Computed values

| formula | space group | system | theory | mean atomic volume [A^3/atom] | experiment |
|---|---|---|---|---|---|
| cubic Hf3N4 | - | -1.2% [111] uniaxial strain | PET-OMat-S (machine-learned potential) | 10.8 | unstrained Hf3N4 (I-43d): volume = 10.75 Å³/atom (diffraction) |
| BaNa2GeSSe3 | Cm | - | HSE06 | 27.4 | - |